1. fct FePt: r2SCAN volume 13.9 Å³/atom [experimental value: volume 13.80 Å³/atom (diffraction)]
2. HgSnZn$_2$Te$_4$ (space group C2/m, monoclinic): HSE06 volume 26.5 Å³/atom
3. Sn$_5$GeSi$_4$C$_2$ (space group Cm, monoclinic): PET-MAD-S 1.6 (machine-learned potential) volume 21.8 Å³/atom
4. SiSe2 (space group C2221): PET-OMat-S (machine-learned potential) volume 29.9 Å³/atom [experimental value: SiSe2 (Ibam): volume 28.25 Å³/atom (diffraction)]